Calculated properties

| crystal | space group | system | method | volume [Å³/atom] | observed |
|---|---|---|---|---|---|
| potassium hexabromoselenate | Fm$\bar{3}$m, no. 225 | - | PET-OMat-S (machine-learned potential) | 34 | volume 30.91 Å³/atom (diffraction) |
| In$_3$Sb$_3$Se$_4$Te$_5$ | Cm, no. 8 | - | PET-OMat-S+D3(BJ) (machine-learned potential) | 29 | - |
| SnWSe$_4$ | P2/m, no. 10 | - | rev-vdW-DF2 | 24 | - |
| NbRuCo | Imma | +2% biaxial strain in the (100) plane | r2SCAN | 14 | - |
| Si$_3$C | R3m, no. 160 | at 15 GPa | Tersoff (force field) | 13 | - |
| PbCd6HgSe8 | Pm | +1% biaxial strain in the (001) plane | MACE-MPA-0 (machine-learned potential) | 32 | - |
| Fe$_2$CoNi | Cmcm, no. 63 | - | PET-OMat-S (machine-learned potential) | 11 | - |
| CaZn$_3$O$_4$ | Amm2, no. 38 | - | WC | 13 | - |
| InGaSeTe | R3m, no. 160 | - | PBE+D3(BJ) | 30 | - |
| HgMnTe$_2$ | P$\bar{4}$m2, no. 115 | - | LDA | 31 | - |
| low quartz (silicon dioxide) | - | -2% biaxial strain in the (0001) plane | PBE | 13 | unstrained SiO2 (P3221): volume 12.56 Å³/atom (298 K, diffraction) |
| AlAg | R$\bar{3}$m, no. 166 | - | LDA | 16 | - |